Calculated properties

Calculations on C4 Hf2 Nb1 Ta1 (C2/m) with MACE-MPA-0 (machine-learned potential) (remark: without LO-TO splitting) yield a top zone-centre optical mode of 696 cm^-1.

Calculations on As1 Ta1 (I41md) ((110) biaxial strain, ε = +3%) with PET-OMat-S (machine-learned potential) yield a volume of 18 Å^3/atom.

Calculations on Ge2 N2 O1 (Imm2) with DFT (PBE) yield an electron effective mass m* of 0.34 m₀.

With DFT (PBE), we obtain for Pb1 Si9 (R3m) a ΔHf of 0.2 eV per atom.

Calculations on Ge1 O12 Si4 Zr1 (C2) with MACE-MPA-0+D3(BJ) (machine-learned potential) yield a volume of 14 Å^3/atom.

Calculations on Fe2IrPd (P4/mmm) with DFT (PBEsol) (remark: not the ground state) yield a density of states N(E) averaged over approximately EF ± 0.2 eV of 1.129 states/eV per atom, an avg. Fermi velocity vF of 3.030 10⁵ m/s, a spin polarisation in the vicinity of the Fermi level of 5.24 % and a largest single-site spin moment (m_max) of 2.664 Bohr magnetons.

With DFT (PBEsol), we obtain for Gd1 Lu1 O3 (P3m1) (remark: doubtful) an electron effective mass m* of 9.26 m₀.

With rigid-ion Morse (force field), we obtain for O2 Si1 (I41/amd) (remark: doubtful: it relaxed to a cell whose proportions differ from the given one's by over 8%) an energy per atom referenced to the P1 structure of 65.36 meV/atom.

Calculations on Al1 N5 Sc4 (R-3m) ((0001) biaxial strain, ε = +1%) with DFT (PBE) yield a volume of 11 Å^3/atom.

Calculations on Co1 Mn1 Sb1 (I-4m2) with WC (remark: not the ground state) yield a density of states N(E) averaged over approximately EF ± 0.4 eV of 0.834 states/eV per atom and a largest single-site spin moment (m_max) of 3.488 Bohr magnetons.

With SevenNet-l3i5 (machine-learned potential), we obtain for Ag1 Au1 In1 (P63/mmc) a ΔHf of -0.1 eV per atom.

Calculations on Ga1 In1 S2 (R3m) ((0001) biaxial strain, ε = -1%) with HSE06@PBE yield a calculated energy band gap of 1.9 eV.

With rev-vdW-DF2, we obtain for C1 Si1 (P-6m2) (under biaxial strain of +3.6% in the (0001) plane, other dimensions fixed) a calculated smallest direct gap of 1.516 eV. Experiment gives unstrained C1 Si1 (3C, F-43m) a smallest direct gap of 6.0 eV (298 K).

Calculations on O4 V1 W1 (P21/c) (spin-restricted) with DFT (r2SCAN) yield a density of states N(E) averaged over approximately EF ± 0.4 eV of 0.563 states/eV per atom.

With DFT (LDA), we obtain for galena (PbS) (Fm-3m) a K0 of 65 GPa. Experimentally, PbS (Fm-3m) has a bulk modulus of 52.9 GPa.

Calculations on Al2 La1 O6 Y1 (R32) ((0001) biaxial strain, ε = -2.4%) with PET-OMat-S (machine-learned potential) yield a volume of 10 Å^3/atom.

Calculations on Mg1 O10 Sr4 Ti3 (I4/mmm) with DFT (PBE) (remark: doubtful: it includes the strain energy of another functional's geometry) yield a ΔHf of -2.9 eV per atom.

With DFT (PBEsol), we obtain for O6 Pb2 Sc1 Ta1 (P4/mmm) (remark: doubtful) an electron effective mass m* of 0.44 m₀.

With HSE06@PBE, we obtain for Al1 O6 Y3 (R3) a calculated energy band gap of 6.3 eV.

With DFT (LDA), we obtain for SrCaO2 (R-3m) a Hill-averaged shear modulus GH of 76.08 GPa, a modulus of elasticity (Hill average) of 187.9 GPa, a second-order elastic constant C11 of 212.8 GPa, a second-order elastic constant C12 of 66.57 GPa and a second-order elastic constant C13 of 72.45 GPa.

With DFT (PBEsol), we obtain for ScInN2 (Cm) (-2.4% uniaxial strain along [100]) a harmonic mean of the directional hole effective masses of 0.870 m₀, a strain energy Es of 5.862 meV/atom and a uniaxial stress σ (positive in tension) of -6.602 GPa.

Calculations on Co1 O6 Ta2 (C2/m) ((001) biaxial strain, ε = -2.4%) with DFT (PBEsol) yield a lattice parameter a of 9.562 angstrom, a b of 3.663 angstrom, a c-axis length of 6.596 angstrom, a crystal density of 8.139 g/cc, an average distance from each atom to its closest neighbor of 1.873 angstrom and a shortest Ta–neighbor distance in the first coordination shell of 1.826 angstrom.

Calculations on As2 Ge1 Sr1 (P3m1) with PBE+D3(BJ) yield a density of states N(E) averaged over approximately EF ± 0.2 eV of 0.635 states/eV per atom and an avg. Fermi velocity vF of 1.948 10⁵ m/s.

Calculations on Ca3 Cl2 Cu2 O4 (I4/mmm) ((001) biaxial strain, ε = -1%) with DFT (PBE) yield a lattice parameter a of 3.840 angstrom, a c-axis length of 22.43 angstrom, a crystal density of 3.837 g/cc, an average distance from each atom to its closest neighbor of 2.249 angstrom, a shortest O–neighbor distance in the first coordination shell of 1.922 angstrom and a distance from O to its farthest first-shell neighbor of 1.922 angstrom. When unstrained Ca3 Cl2 Cu2 O4 (I4/mmm) is measured, a = 3.861, c = 21.349 Å (powder X-ray diffraction).